BaMoO8P2 (space group #12) (biaxially strained by -0.8% in the (001) plane) was studied in DFT-PBEsol, where its volume equals 14.0 Å³ per atom. Experiment gives unstrained BaMoO8P2 (C2/m) a volume of 14.06 Å³/atom (diffraction).

Within Stillinger-Weber (force field), Cd6S7Zn (space group #8) is found to have a volume of 24.1 Å³ per atom.

Within DFT-PBEsol, wurtzite AlSb is found to have a volume of 29.0 Å³ per atom. Experiment gives AlSb (F-43m) a volume of 28.86 Å³/atom (diffraction).

Within DFT-PBEsol, C2Ge2PbSi3 (space group #160) is found to have a volume of 16.2 Å³ per atom.

Within SCAN, Ga2NP (space group #156) is found to have a volume of 15.6 Å³ per atom.

Within DFT-PBEsol, Ga4InN5 (space group #119) is found to have a volume of 12.1 Å³ per atom.

Within PET-MAD-S 1.6+D3(BJ) (machine-learned potential), La2O7Sn2 (space group #227) (biaxially strained by -4.5% in the (001) plane) is found to have a volume of 13.2 Å³ per atom.

BaFCl (space group P4/nmm) (+0.75% biaxial strain in the (001) plane) was studied in MACE-MPA-0+D3(BJ) (machine-learned potential), where its volume equals 23.8 Å³ per atom. As measured, unstrained BaFCl (P4/nmm) has a volume of 23.56 Å³/atom (diffraction).

NaAg4Br5 (space group C2/m) (+1.6% biaxial strain in the (001) plane) was studied in DFT-PBE, where its volume equals 25.7 Å³ per atom.

Within DFT-PBE, O3-NaO2Sc (biaxially strained by +3% in the (0001) plane) is found to have a volume of 12.6 Å³ per atom. Experimentally, unstrained NaO2Sc (R-3m) has a volume of 11.77 Å³/atom (diffraction).

Within DFT-PBE, rock-salt CdTe (space group #225) is found to have a volume of 28.8 Å³ per atom. When CdTe (F-43m) is measured, the volume is 34.01 Å³/atom (diffraction).

Ni6GeSi (space group P4/mmm) (-3% biaxial strain in the (001) plane) was studied in DFT-PBEsol, where its volume equals 10.4 Å³ per atom.

Au4BiPb (space group #216) (biaxially strained by +1.6% in the (001) plane) was studied in DFT-PBE, where its volume equals 22.5 Å³ per atom.

Cr3Si4V (space group #146) was studied in PW91, where its volume equals 12.5 Å³ per atom.

AgHgNaO2 (space group #107) (under 2.5 GPa pressure) was studied in DFT-PBEsol, where its volume equals 14.7 Å³ per atom.

Within PBE+U, Gd2Ir3Pb5 (space group #36) is found to have a volume of 23.7 Å³ per atom.